First-principles data

TlGaCl6 (space group R-3) by PBEsol => elastic constant C33 62.64 GPa, elastic constant C44 21.60 GPa, highest zone-centre vibration of the computed cell 288.2 cm⁻¹, Poisson's ratio (Hill average) 0.253, longitudinal speed of sound in a polycrystal 3.403 km/s, transverse speed of sound in a polycrystal 1.958 km/s
LaRhAl4Si2 (space group P4/mmm) by PBEsol => elastic constant C33 181.2 GPa, elastic constant C44 68.31 GPa, Poisson's ratio (Hill average) 0.284, longitudinal speed of sound in a polycrystal 6.161 km/s, transverse speed of sound in a polycrystal 3.385 km/s, elastic Debye temperature 429.8 K; vs lab value: Debye temperature = 391 K (calorimetric, T^3 term of the heat capacity below 7 K)
beta-Be3N2 by r2SCAN => elastic constant C33 447.8 GPa, elastic constant C44 182.5 GPa, Poisson's ratio (Hill average) 0.170, longitudinal speed of sound in a polycrystal 13.20 km/s, transverse speed of sound in a polycrystal 8.330 km/s, elastic Debye temperature 1440 K
BaLaGa2Ge2 (space group P-3m1) by PBEsol => elastic constant C33 80.19 GPa, elastic constant C44 50.10 GPa, Drude plasma energy (mean over directions) 3.312 eV, Drude plasma energy (in the basal plane) 3.480 eV, Drude plasma energy (along c) 2.948 eV, resistivity times mean free path, ρλ (mean over directions) 21.18 10⁻¹⁶ Ω m²
Zr4PdZn (space group P4/mmm) by HSE06 => elastic constant C33 127.2 GPa, elastic constant C44 72.48 GPa, Poisson's ratio (Hill average) 0.305, longitudinal speed of sound in a polycrystal 4.963 km/s, transverse speed of sound in a polycrystal 2.630 km/s, elastic Debye temperature 321.2 K
P2Se3 (space group P-3m1) by rev-vdW-DF2 => elastic constant C33 47.22 GPa, elastic constant C44 8.66 GPa, Poisson's ratio (Hill average) 0.277
ScInN (space group R-3m) by PBEsol => elastic constant C33 49.25 GPa, elastic constant C44 9.24 GPa, Drude plasma energy (mean over directions) 5.095 eV, Drude plasma energy (in the basal plane) 5.515 eV, Drude plasma energy (along c) 4.128 eV, resistivity times mean free path, ρλ (mean over directions) 16.51 10⁻¹⁶ Ω m²
In5Ga2P3Bi4 (space group R3m) by PBEsol => elastic constant C33 82.35 GPa, elastic constant C44 14.40 GPa, Poisson's ratio (Hill average) 0.349, longitudinal speed of sound in a polycrystal 3.171 km/s, transverse speed of sound in a polycrystal 1.529 km/s, elastic Debye temperature 163.7 K
SrGaAs (space group P3m1) by BEEF-vdW => elastic constant C33 48.10 GPa, elastic constant C44 28.44 GPa, Poisson's ratio (Hill average) 0.261, longitudinal speed of sound in a polycrystal 3.650 km/s, transverse speed of sound in a polycrystal 2.077 km/s, elastic Debye temperature 228.0 K
Y3Sb2Te (space group P-3m1) by PBEsol => elastic constant C33 94.91 GPa, elastic constant C44 56.97 GPa, Poisson's ratio (Hill average) 0.256, longitudinal speed of sound in a polycrystal 4.328 km/s, transverse speed of sound in a polycrystal 2.479 km/s, elastic Debye temperature 268.3 K
Cs2WOCl5 (space group I4mm) by PBEsol => elastic constant C33 19.56 GPa, elastic constant C44 7.53 GPa, Poisson's ratio (Hill average) 0.272, longitudinal speed of sound in a polycrystal 2.198 km/s, transverse speed of sound in a polycrystal 1.230 km/s, elastic Debye temperature 133.2 K
SrZrAg2Zn2 (space group P-3m1) by PBEsol => elastic constant C33 80.41 GPa, elastic constant C44 12.24 GPa, Drude plasma energy (mean over directions) 4.066 eV, Drude plasma energy (in the basal plane) 4.772 eV, resistivity times mean free path, ρλ (mean over directions) 14.90 10⁻¹⁶ Ω m², resistivity times mean free path, ρλ (in the basal plane) 11.15 10⁻¹⁶ Ω m²
KMgSb (space group P4/nmm) by PBEsol => elastic constant C33 37.00 GPa, elastic constant C44 11.42 GPa, Poisson's ratio (Hill average) 0.241, longitudinal speed of sound in a polycrystal 3.695 km/s, transverse speed of sound in a polycrystal 2.158 km/s, elastic Debye temperature 226.0 K
Cu4TiSe4 (space group I-42m) by PBEsol => elastic constant C33 113.1 GPa, elastic constant C44 35.45 GPa, Poisson's ratio (Hill average) 0.308, longitudinal speed of sound in a polycrystal 4.506 km/s, transverse speed of sound in a polycrystal 2.376 km/s, elastic Debye temperature 295.8 K
TaNbMo4 (space group P-3m1) by PBEsol => elastic constant C33 345.5 GPa, elastic constant C44 120.4 GPa, Drude plasma energy (mean over directions) 7.800 eV, Drude plasma energy (in the basal plane) 7.785 eV, Drude plasma energy (along c) 7.830 eV, resistivity times mean free path, ρλ (mean over directions) 7.128 10⁻¹⁶ Ω m²
TaNb6Pd (space group I4/mmm) by HSE06 => elastic constant C33 274.9 GPa, elastic constant C44 51.67 GPa, Poisson's ratio (Hill average) 0.357, longitudinal speed of sound in a polycrystal 5.204 km/s, transverse speed of sound in a polycrystal 2.456 km/s, elastic Debye temperature 317.2 K